Computed values

Within HSE06 hybrid DFT, B8 MgTe is found to have a computed smallest direct band-gap energy E_g,dir of 2.72 eV. When MgTe (F-43m) is measured, the band gap is 3.5 eV (quoted in the Experimental column of Table 1).
Within r²SCAN+U, tetragonal TiZnBi₂O₆ [#107] is found to have a computed smallest direct band-gap energy E_g,dir of 2.95 eV.
Within HSE06 hybrid DFT, orthorhombic HfPdO₄ [#74] is found to have a computed smallest direct band-gap energy E_g,dir of 2.57 eV.
tetragonal Be₂BPN₄ [#121] was studied in HSE06 hybrid DFT, where its computed smallest direct band-gap energy E_g,dir equals 4.84 eV, its ρ equals 3.39 g/cm³ and its energy relative to competing phases equals 71 meV/atom.
CuGaSnTe4 [I-4] was studied in HSE06 hybrid DFT, where its computed smallest direct band-gap energy E_g,dir equals 1.18 eV, its ρ equals 5.72 g/cm³ and its energy relative to competing phases equals 6 meV/atom.
Within HSE06 hybrid DFT, orthorhombic AlSn₂Ge₂TaO₁₂ [#35] is found to have a computed smallest direct band-gap energy E_g,dir of 3.69 eV.
Within HSE06 hybrid DFT, cubic PbScLi [#216] is found to have a computed smallest direct band-gap energy E_g,dir of 1.42 eV, a bandgap calculated with spin–orbit coupling (SOC) of 0.85 eV, a ρ of 5.60 g/cm³ and an energy relative to competing phases of 178 meV/atom.
tetragonal TiZnCu₂Se₄ [#121] was studied in r2SCAN meta-GGA, where its computed smallest direct band-gap energy E_g,dir equals 0.75 eV.
Within HSE06 hybrid DFT, tetragonal Si₂CTe [#113] is found to have a computed smallest direct band-gap energy E_g,dir of 2.57 eV.
BaBi2OF10 [P-1] was studied in HSE06 hybrid DFT, where its computed smallest direct band-gap energy E_g,dir equals 3.12 eV.
TaSi2N4 [P63/mmc] was studied in r2SCAN meta-GGA, where its computed smallest direct band-gap energy E_g,dir equals 0.52 eV.
InO(OH) [Pmn21] was studied in HSE06 hybrid DFT, where its computed smallest direct band-gap energy E_g,dir equals 3.61 eV. Measurements on InO(OH) (Pmn21) find an optical gap of 3.7 eV (at an unstated temperature, by diffuse reflectance, on a powder).
tetragonal AlMg₂AsN₄ [#82] was studied in HSE06 hybrid DFT, where its computed smallest direct band-gap energy E_g,dir equals 4.62 eV and its bandgap calculated with spin–orbit coupling (SOC) equals 4.62 eV.
Within HSE06 hybrid DFT, MgZn4O5 [P21] is found to have a computed smallest direct band-gap energy E_g,dir of 3.06 eV. Experimentally, Zn0.8Mg0.2O (alloy, Fm-3m) has a smallest direct gap of 4.73 eV (film, abstract says band gap).
tetragonal ZnLaSbO [#129] was studied in HSE06 hybrid DFT, where its computed smallest direct band-gap energy E_g,dir equals 0.57 eV.
cubic WYBaCsO₆ [#216] was studied in HSE06 hybrid DFT, where its computed smallest direct band-gap energy E_g,dir equals 3.96 eV.